Computed values

Q: What does rev-vdW-DF2 give for a (010)-oriented orthorhombic MgSiN2 surface in Pna2_1 (16.2-Å-thick slab)?
A: The electron affinity is 2.74 eV.

Task: estimate the DFT (PBEsol) result for zirconium replacing titanium in Hf3TiC4 in Cmmm (substituted fraction x = 1/4).
Answer: lattice constant a 6.449 Å, lattice constant b 9.123 Å, lattice constant c 3.228 Å, mean distance from the doped site to its 6 nearest neighbours 2.298 Å and change in volume per atom 1.474 %

Q: What does r2SCAN+D3(BJ) give for a (001)-oriented CaBi2 surface in Cmcm (4.5-Å-thick slab)?
A: The work function is 3.76 eV.

Q: What does PBE+D3(BJ) give for the (110) facet of cubic diamond (C) (7.5 Å film with H-terminated surfaces)?
A: The calculated band gap is 2.15 eV.
As measured, bulk C (diamond, Fd-3m) has a band gap of 5.5 eV.

Task: estimate the DFT-LDA result for a neutral nitrogen-site vacancy (site 2 of 4) in InGa3N4 in P3m1 (32-atom supercell, elemental reference states) (remark: doubtful: it includes the strain energy of another functional's geometry).
Answer: defect formation energy 3.90 eV

Q: What does HSE06@PBE give for a (10-10)-oriented GaN surface (8.4-Å-thick slab)?
A: The calculated smallest direct gap is 2.708 eV.
When bulk GaN (2H, P63mc) is measured, the band gap is 3.5 eV (2 K, gap at Gamma).

Task: estimate the PET-OMAD-S+D3(BJ) (machine-learned potential) result for a (100)-oriented Zn3SSe2 surface in Cmc2_1 (17.6-Å-thick slab).
Answer: surface energy 0.64 J/m²

Q: What does r2SCAN meta-GGA give for a (110) film of MnCoAl2 (about 8 Å thick, with Ga for the outermost Al)?
A: The net moment is 0.94 μB per atom.

Task: estimate the DFT (PBEsol) result for AuTl2 in I4/mcm.
Answer: volume 24.3 Å³ per atom
Measurements on it find a volume of 24.60 Å³/atom (diffraction).

Task: estimate the DFT (PBEsol) result for the (11-20) surface of Si3Ge2Sn in P3m1 (4.0 Å film, hydrogen-capped).
Answer: distance between the film's outermost nuclei other than H 2.174 Å and shortest distance between two atoms other than H 2.343 Å

Q: What does PBEsol+D3(BJ) give for selenium replacing bromine in Cs2ClBr in R-3m (substituted fraction x = 1/7)?
A: The net spin moment of the cell is 1 μB and the largest spin moment on one atom is 0.849 μB.

Q: What does DFT (PBEsol) give for chlorine replacing sulfur (5-fold site) in Sr2SnS4 in Ama2 (12.5% Cl doping)?
A: The net spin moment of the cell is 0.956 μB and the largest spin moment on one atom is 0.240 μB.

Task: estimate the r2SCAN+D4 result for a sheet of TeSeO6 in C2 (1 layer).
Answer: ionization potential 9.60 eV

Q: What does HSE06 hybrid DFT give for a (11-20)-oriented BaAgBi surface in P6_3/mmc (9.8-Å-thick slab)?
A: The electron affinity is 2.94 eV.

Q: What does r2SCAN meta-GGA give for ThCr2Si2-type BaPd2As2 in I4/mmm?
A: The lattice constant a is 4.501 Å and the lattice constant c is 10.51 Å.
When BaPd2As2 (I4/mmm) is measured, a = 4.489, c = 10.322 Å (ThCr2Si2-type tetragonal, single crystal, 300 K, powder X-ray diffraction).

Q: What does PBE+D3(BJ) give for BiSb3Se2Te4 in Cm?
A: The lattice constant a is 7.304 Å, the lattice constant b is 4.217 Å and the lattice constant c is 19.70 Å.

Task: estimate the rVV10 result for Cd substituting for Sn (site 2 of 2) in Ni3Cu3Sn2 in Pm (25% Cd).
Answer: density of states within about 0.4 eV of the Fermi level 0.545 states/eV per atom

Task: estimate the DFT (PBE) result for BaHfCCl in R3m.
Answer: energy of formation -0.81 eV per atom

Q: What does r2SCAN+rVV10 give for indium replacing germanium in Ge3Si3N8 in P-6 (substituted fraction x = 1/6) (remark: doubtful: the moment doesn't fit the electron count, so bands are partly filled on this k-mesh)?
A: The net spin moment of the cell is 0.833 μB and the largest spin moment on one atom is 0.260 μB.

Q: What does DFT (PBE) give for a (110) film of CoTi (about 12 Å thick, with Pt for the outermost Ti)?
A: The work function is 4.88 eV.

Q: What does DFT (PBE) give for the (110) surface of VMnB8 in P2/m (9.8 Å film) (remark: doubtful)?
A: The calculated band gap is 0.00 eV.

Task: estimate the r2SCAN+D3(BJ) result for the (010) surface of LiTi2O4 in Imm2 (6.0 Å film).
Answer: calculated band gap 0.00 eV

Q: What does DFT (PBEsol) give for a neutral titanium-site vacancy in Sc3TiN4 in Pm-3m (32-atom supercell, elemental reference states)?
A: The defect formation energy is 4.97 eV.

Task: estimate the DFT (PBEsol) result for the (100) surface of Ta2NbC3 in C2/m (13.3 Å film).
Answer: mean distance to the nearest neighbour 2.161 Å, distance between the film's outermost nuclei 11.20 Å and shortest distance between two atoms 2.066 Å

Q: What does PBE+D3 give for a sheet of Bi2S3 in R-3m (2 layers)?
A: The cleavage energy is 0.37 J/m².

Q: What does r2SCAN meta-GGA give for Sb substituting for Ge in antifluorite Mg2Ge in Fm-3m (1 in 8)?
A: The lattice constant a is 6.406 Å, the mean distance from the doped site to its 8 nearest neighbours is 2.929 Å and the change in volume per atom is 2.514 %.

Q: What does DFT (PBEsol) give for a (11-20)-oriented Cr2GaC MAX phase surface (7.1-Å-thick slab) (remark: doubtful)?
A: The mean distance to the nearest neighbour is 2.055 Å, the distance between the film's outermost nuclei is 5.848 Å and the shortest distance between two atoms is 1.856 Å.

Task: estimate the DFT (PBEsol) result for Zn substituting for Mg in MgHf2N3I in P4/mmm (1 in 4) (remark: doubtful).
Answer: density of states within about 0.4 eV of the Fermi level 0.211 states/eV per atom

Q: What does MACE-MPA-0 (machine-learned potential) give for germanium replacing aluminum in Ga3AlAs4 in Amm2 (substituted fraction x = 1/4)?
A: The substitution energy is 1.27 eV.

Q: What does DFT-LDA give for Zn2TiSnO6 in R3 (remark: doubtful: it includes the strain energy of another functional's geometry)?
A: The energy of formation is -2.25 eV per atom.

Q: What does PBE+D3 give for a (11-20)-oriented In2NP surface in P3m1 (3.9-Å-thick slab)?
A: The electron affinity is 3.91 eV.

Q: What does MS2 give for niobium replacing tungsten (6-fold site) in W2Ti2C3Si in P-3m1 (25% Nb doping)?
A: The density of states within about 0.4 eV of the Fermi level is 0.361 states/eV per atom.